Calculations on ZrPd₂In (Fm-3m) with GGA-PBEsol yield an atomic volume of 17.4 Å3/atom.
With MACE-MPA-0+D3(BJ) (machine-learned potential), we obtain for In₂GaAlAs₃P (Cm) an atomic volume of 24.9 Å3/atom.
With r²SCAN, we obtain for Nb₂W₂CN₃ (Pmm2) an atomic volume of 10.6 Å3/atom.
With GGA-PBEsol, we obtain for ZrPtPb (F-43m) an atomic volume of 22.1 Å3/atom.
Calculations on PbSnSSe (Cm) with DFT-LDA yield an atomic volume of 24.9 Å3/atom.
Calculations on YAuIn5 (P4/mmm) with r2SCAN+SOC yield an atomic volume of 24.3 Å3/atom.
With r²SCAN, we obtain for CoPtSi4 (P4/mmm) an atomic volume of 14.1 Å3/atom.
With optB86b-vdW, we obtain for ZrVN₂ (P-6) an atomic volume of 11.1 Å3/atom.
With GGA-PBEsol, we obtain for CsRbAlInO₄ (P2/m) an atomic volume of 14.6 Å3/atom.
With HSE, we obtain for ZrReSn₂S₈ (C2/m) an atomic volume of 23.2 Å3/atom.
Calculations on SiH (R-3m) with r2SCAN+D3(BJ) yield an atomic volume of 15.7 Å3/atom. Experiment gives SiH (P-3m1) a volume of 17.15 Å³/atom (diffraction).
Calculations on CsCl₂ (C2/m) with GGA-PBEsol yield an atomic volume of 37.6 Å3/atom.
Calculations on Ti₂Cr (Cmcm) (+2.4% [010] uniaxial strain) with HISS yield an atomic volume of 15.3 Å3/atom.
Calculations on Au₂Cu₃In (P-62m) with GGA-PBEsol yield an atomic volume of 15.0 Å3/atom.
With GGA-PBEsol, we obtain for In₅GaP₅As (P3m1) an atomic volume of 24.9 Å3/atom.
With MACE-MPA-0 (machine-learned potential), we obtain for BaGaAlSe₄ (P4/nbm) (biaxial ε∥ = +1.5%, (001) plane) an atomic volume of 30.8 Å3/atom.